{"formula": "orthorhombic strontium platinum oxide (SrPt3O6)", "sg": "Cmmm, orthorhombic", "case": "keeping the CaPt3O6 lattice", "xc": "vdW-DF", "calculated bandgap energy [eV]": 0.0}
{"formula": "rhombohedral HgSiSb2", "sg": "R3m, rhombohedral", "case": "pressurized to 3 GPa", "xc": "MACE-MPA-0 (machine-learned potential)", "average volume per atom [Å^3/atom]": 30}
{"formula": "orthorhombic gallium aluminum nitride (GaAlN2)", "sg": "Pmc21, orthorhombic", "xc": "LDA", "unit cell dimension a [Å]": 3.124, "unit-cell parameter b [Å]": 5.399, "lattice parameter c [Å]": 5.061, "mass density [g/cc]": 4.851, "mean nearest-neighbour (NN) spacing [Å]": 1.891}
{"formula": "rocksalt LuTe", "xc": "GGA-PBE", "formation energy [eV atom⁻¹]": -1.1}
{"formula": "GeY2S4", "sg": "I-4m2", "case": "+2.25% uniaxial strain along [001], other dimensions held", "xc": "GGA-PBE", "E_strain [meV atom⁻¹]": 4.004, "stress along the uniaxial loading direction (positive for tension) [GPa]": 2.395}
{"formula": "hexagonal ZrSiC2", "sg": "P63mc, hexagonal", "case": "+1.5% biaxial (0001) strain at constant perpendicular cell length", "xc": "GGA-PBE", "mean nearest-neighbour (NN) spacing [Å]": 1.998, "shortest Si–X distance (X in the first shell) [Å]": 1.913, "first-shell Si bond distance (max.) [Å]": 2.025}
{"formula": "cubic Ti4C3N", "sg": "Pm-3m, cubic", "xc": "GGA-PBE", "average volume per atom [Å^3/atom]": 10}
{"formula": "In2AlGaO6", "sg": "R3", "case": "-3% biaxial strain in the (0001) plane", "xc": "PBE+D3", "effective mass of electrons [m₀]": 0.23}
{"formula": "Cs3AlO3", "sg": "P21/c", "xc": "GGA-PBEsol", "effective mass of electrons [m₀]": 0.41}
{"formula": "orthorhombic Ba2SiO4", "sg": "Pnma, orthorhombic", "case": "(010)-plane biaxial strain: +1.5%", "xc": "r²SCAN", "calculated bandgap energy [eV]": 5.2}
{"formula": "rhombohedral zirconium nitride (Zr3N)", "sg": "R-3c, rhombohedral", "case": "-2.25% biaxial (0001) strain at constant perpendicular cell length", "xc": "PET-OMAD-S (machine-learned potential)", "remark": "without LO-TO splitting", "highest phonon wavenumber at q = 0 (without LO–TO splitting) [1/cm]": 553}
{"formula": "orthorhombic Ni-Ag-Sn compound NiAgSn8", "sg": "C222, orthorhombic", "xc": "vdW-DF-cx", "formation energy [eV atom⁻¹]": -0.1}
{"formula": "orthorhombic strontium yttrium iridium carbide (SrYIr4C4)", "sg": "F222, orthorhombic", "case": "pressurized to 2 GPa", "xc": "GGA-PBEsol", "D(E) averaged from about 0.2 eV below to about 0.2 eV above EF [states/eV per atom]": 0.427}
{"formula": "monoclinic GaAl2BP4", "sg": "Pm, monoclinic", "xc": "HSE03", "calculated bandgap energy [eV]": 1.4}
{"formula": "cubic cadmium gallium nitride (Cd3GaN)", "sg": "Pm-3m, cubic", "xc": "WC", "average volume per atom [Å^3/atom]": 19}
{"formula": "orthorhombic CsGeI2Br", "sg": "Pmmm, orthorhombic", "case": "-2% strain applied along the [100] axis", "xc": "GGA-PBEsol", "harmonic average of the effective mass of holes over crystal directions [m₀]": 0.290, "E_strain [meV atom⁻¹]": 1.347, "stress along the uniaxial loading direction (positive for tension) [GPa]": -0.569}
{"formula": "LiAuSb", "sg": "P4222", "xc": "LDA (VWN)", "remark": "doubtful: it includes the strain energy of another functional's geometry", "E − E(F-43m ordering) [meV atom⁻¹]": 105.0}
{"formula": "AuNaTe4", "sg": "P2/c", "case": "at 4 GPa", "xc": "LAK", "calculated smallest direct gap [eV]": 0.775}
{"formula": "rock-salt LaP", "sg": "Fm-3m", "case": "+1.5% biaxial strain in the (001) plane", "xc": "r²SCAN", "calculated bandgap energy [eV]": 0.0}
{"formula": "orthorhombic tungsten molybdenum oxide (W2MoO9)", "sg": "Cmmm, orthorhombic", "case": "pressurized to 5 GPa", "xc": "GLLB-SC", "calculated bandgap energy [eV]": 1.6}
{"formula": "gallium nitride (GaN)", "case": "(0001)-plane biaxial strain: +1.5%", "observed": "unstrained GaN (P63mc): volume = 11.52 Å³/atom (diffraction)", "xc": "Tersoff (force field)", "average volume per atom [Å^3/atom]": 12}
{"formula": "Ge6SeTe5", "sg": "Cm", "case": "+2% biaxial strain in the (001) plane", "xc": "r²SCAN", "unit cell dimension a [Å]": 7.892, "unit-cell parameter b [Å]": 4.234, "lattice parameter c [Å]": 20.09, "mass density [g/cc]": 5.710, "mean nearest-neighbour (NN) spacing [Å]": 2.744, "shortest Ge–X distance (X in the first shell) [Å]": 2.572}
{"formula": "tetragonal iron fluoride (FeF2)", "sg": "P42/mnm, tetragonal", "case": "keeping the CoF2 lattice", "observed": "FeF2 (amorphous): saturation moment per atom = 1.3 μB (film, approximate; saturated at high field, below 21 K, magnetization)", "xc": "GGA-PBEsol", "magnetic moment [μB/atom]": 1.3}
{"formula": "rhombohedral MgGeN2", "sg": "R3m, rhombohedral", "case": "(0001)-plane biaxial strain: +2%", "xc": "GGA-PBE", "wavenumber of the lowest-lying optical phonon at the Brillouin zone centre (negative if imaginary) [1/cm]": 159.2}
{"formula": "Ba2SrO3", "sg": "P-3m1", "case": "at 1 GPa", "xc": "TPSS", "calculated bandgap energy [eV]": 2.6}
{"formula": "K3NaCr2O8", "sg": "P-3m1", "case": "+2% uniaxial strain along [0001]", "xc": "GGA-PBEsol", "mean ε_trans [%]": -0.376}
{"formula": "NiSnO2Cl2", "case": "2D form", "xc": "rSCAN", "remark": "doubtful", "ionization potential (IP) [eV]": 4.7}
{"formula": "orthorhombic Ti-Nb-Cu compound TiNbCu6", "sg": "Pmm2, orthorhombic", "xc": "PET-OMAD-S (machine-learned potential)", "Hill shear modulus [GPa]": 60.96, "VRH Young's modulus [GPa]": 161.7, "Poisson's ratio (Voigt–Reuss–Hill average)": 0.327, "vL (polycrystal) [km s⁻¹]": 5.266, "transverse acoustic velocity vT in polycrystalline form [km s⁻¹]": 2.672, "Debye temperature (elastic) [K]": 382.3}
{"formula": "WMoN2", "sg": "P-6m2", "case": "+1.8% shear strain between [11-20] and [0001]", "xc": "PET-MAD-S 1.6 (machine-learned potential)", "E_strain [meV atom⁻¹]": 2.495, "shearing stress (τ) [GPa]": 4.397}
{"formula": "cubic K2TeCl6", "sg": "Fm-3m", "case": "at 4 GPa", "xc": "GGA-PBE", "calculated bandgap energy [eV]": 2.2}
{"formula": "cubic Hg-Au-Bi compound Hg2AuBi", "sg": "F-43m, cubic", "xc": "GGA-PBE", "remark": "without LO-TO splitting", "highest phonon wavenumber at q = 0 (without LO–TO splitting) [1/cm]": 62}
{"formula": "In2AlSb3", "sg": "I-4m2", "case": "on the lattice of Ga2AlSb3", "xc": "r²SCAN", "calculated bandgap energy [eV]": 1.2}